Sn3C5 (space group P-43m) by GGA-PBE => E_f 1.25 eV per atom
Mo2Co (space group Fm-3m) by r2SCAN meta-GGA (remark: doubtful: it includes the strain energy of another functional's geometry) => E_f 0.75 eV per atom
Hf2Zr3VN6 (space group P3m1) by GGA-PBE => E_f -1.52 eV per atom
rock-salt NaBr (space group Fm-3m) by AM05 => E_f -1.59 eV per atom [lab value: formation enthalpy -361 kJ/mol (compiled standard enthalpy)]
Ba2HfS4 (space group I4/mmm) by PW91 (remark: doubtful: it includes the strain energy of another functional's geometry) => E_f -1.98 eV per atom
S1 Se1 Te5 Zn7 (space group Cm) by PET-MAD-S 1.6 (machine-learned potential) => E_f -0.67 eV per atom
1T-SnSSe by GGA-PBE (remark: doubtful: it includes the strain energy of another functional's geometry) => E_f -0.32 eV per atom
Al2 As1 N1 (space group P-4m2) by DFT-LDA => E_f -0.82 eV per atom
Ge1 Pb1 S3 (space group Cm) by PBEsol+D3(BJ) (remark: doubtful: it includes the strain energy of another functional's geometry) => E_f -0.35 eV per atom
RbZn2BO3Br2 (space group R32) by r2SCAN meta-GGA => E_f -1.98 eV per atom
Au2 Bi1 Ga1 O4 (space group P-3m1) by r2SCAN meta-GGA => E_f -0.89 eV per atom
Cd2 Mg1 Te3 (space group P3m1) by PET-OMat-S (machine-learned potential) => E_f -0.60 eV per atom